Calculated properties

An atomically thin sheet of SiS2 (silicon disulfide) (P21/c) (thickness of 2 layers) was studied in r2SCAN+rVV10, where its calculated energy gap equals 3.65 eV.

Within HSE06@PBE, the (010) surface plane of CdMg2O3 (Immm) (thickness t = 8.9 Å) is found to have an electron affinity (EA) of 2.85 eV.

An atomically thin sheet of Sb2Te3 (antimony telluride) (Pnma) (1-layer) was studied in PBE+D3(BJ), where its calculated smallest valence-to-conduction band gap at the same k-point equals 0.826 eV.

Within PBEsol, an As_O center (site 5 of 7) in La2Ti2O7 (lanthanum dititanate) (Cmc21) (with 7.14% arsenic) is found to have an average distance from the dopant atom to the nearest neighboring atom of 2.532 Å and a change in cell volume per atom of 13.25 %.

Within HSE06, an atomically thin sheet of Bi2S3 (bismuth sulfide) is found to have an IP of 6.93 eV.

Experimentally, GeO2 (P42/mnm) has a = 4.395, c = 2.86 Å (X-ray diffraction) and a density of 6.24 g/cm³ (tetragonal). Within LDA, tetragonal germanium dioxide is found to have a unit cell dimension a of 4.383 Å, a c lattice constant of 2.873 Å, a density ρ of 6.296 g cm⁻³, a mean nearest-neighbour distance of 1.875 Å and an average distance between Ge and its 6 nearest neighbours of 1.881 Å.

Within WC, the (110) surface plane of AgNaO (F-43m) (thickness t = 9.9 Å) (remark: doubtful: it includes the strain energy of another functional's geometry) is found to have a specific surface energy of 0.18 J/m2.

The (110) surface plane of chalcopyrite copper gallium diselenide (I-42d) (thickness t = 10.0 Å) was studied in CHGNet 0.3.0 (machine-learned potential), where its specific surface energy equals 0.23 J/m2.